Within AM05, 4H-carborundum (biaxially strained by -1.5% in the (10-10) plane) is found to have an energy relative to the unstrained cell of 8.042 meV/atom and a mean in-plane stress, positive in tension of -8.428 GPa.

Bi3SbO2Se4 (space group Cm) was studied in GGA-PBEsol, where its transverse speed of sound in a polycrystal equals 1.626 km/s and its elastic Debye temperature equals 187.8 K.

Within r²SCAN, monoclinic Hg6SeSTe4 (space group #5) is found to have a formation energy of -0.19 eV per atom.

tetragonal ordered InP0.25As0.75 (space group #121) was studied in PET-OMAD-S (machine-learned potential), where its shear modulus (Hill average) equals 26.89 GPa, its Young's modulus (Hill average) equals 69.45 GPa, its elastic constant C11 equals 78.38 GPa, its elastic constant C12 equals 44.10 GPa, its elastic constant C13 equals 44.00 GPa and its elastic constant C33 equals 78.13 GPa.

Within PET-OMat-S (machine-learned potential), trigonal tellurium (space group #152) (under +3% shear between [0001] and [1-100]) (remark: without LO-TO splitting) is found to have a highest zone-center phonon frequency of 135 cm⁻¹. Measurements on unstrained Te (P3221) find a highest zone-centre phonon of 142 cm⁻¹ (Raman).

orthorhombic Cu5Al3 (space group #65) was studied in DFT-LDA, where its volume equals 12.0 Å³ per atom.

Sr2Mg3AsP7 (space group Cm) was studied in PET-OMAD-S (machine-learned potential), where its formation energy equals -0.61 eV per atom.

Within PET-MAD-S 1.6 (machine-learned potential), orthorhombic ordered Ga0.5Al0.5N (space group #59) (under 4 GPa) is found to have a mean lattice thermal conductivity at 300 K of 17.79 W/(m K) and a mean lattice thermal conductivity at 300 K with a single isotope of each element of 17.89 W/(m K).

Within GLLB-SC, tetragonal calcium silicon nitride (space group #122) (under 15 GPa) is found to have a computed band gap of 6.96 eV. As measured, CaSiN2 (orthorhombic, Pbca) at ambient pressure has an optical gap of 4.16 eV (approximate value, diffuse reflection spectrum).

Within GGA-PBEsol, triclinic Ca4RuN4 (space group #2) is found to have a formation energy of -0.72 eV per atom.

Within MACE-MPA-0 (machine-learned potential), Sc4SnC2Se (space group P-6m2) is found to have a shear modulus (Hill average) of 66.65 GPa, a Young's modulus (Hill average) of 161.3 GPa, an elastic constant C11 of 193.0 GPa, an elastic constant C12 of 55.81 GPa, an elastic constant C13 of 38.85 GPa and an elastic constant C33 of 181.8 GPa.

orthorhombic iridium monoboride (space group #71) was studied in r²SCAN+SOC, where its volume equals 11.1 Å³ per atom.